First-principles data

At the SevenNet-0 (machine-learned potential) level, the (11-20) surface of Ba2Pd6AlSb (R-3m) (13.7 Å film) (remark: doubtful: the cells may differ in a second way, such as a distortion that only some of them made, so their differences needn't come from the stated change) shows a surface energy of 0.7 J m⁻².
According to r²SCAN, the (001) surface of ZrPtGe (Pnma) (7.7 Å film) has an electronic density of states near the Fermi level (within about 0.2 eV) of 0.601 states/eV per atom.
According to MACE-MPA-0 (machine-learned potential), a substitutional lead impurity at the indium site in rock salt InAs (Fm-3m, #225) (1 out of 16) has a substitutional energy of 0.2 eV.
According to evGW0@r2SCAN, wurtzite-stannite Cu2CdSnS4 (remark: doubtful) has a calculated largest spacing between adjacent energy levels near the Fermi level of 0.318 eV. Experiment gives Cu2CdSnS4 (I-42m) a band gap of 1.38 eV.
According to GGA-PBEsol, a substitutional hafnium impurity at the scandium site in La1 Lu1 O6 Sc2 (Imm2, #44) (1 out of 6) has a calculated largest spacing between adjacent energy levels near the Fermi level of 3.863 eV and a calculated occupied-unoccupied gap of 0.000 eV.
At the r²SCAN level, a neutral Sb-on-Pt antisite (next to 11 Pt and 1 Sb) in Pt8Sb (I4/mmm) (27-atom cell) shows an average displacement of first-nearest-neighbor atoms away from the defect site of 0.005 angstrom and a largest atomic shift in the host crystal of 0.156 angstrom.
According to r²SCAN, Hf substituting for Ba (20-fold site) in BaPt3 (C2/m) (1 in 9) has a substitutional energy of 1.4 eV.
At the HSE level, the (100) surface of V4N3 (I4/mmm) (6.1 Å film) shows a calculated bandgap energy of 0.0 eV.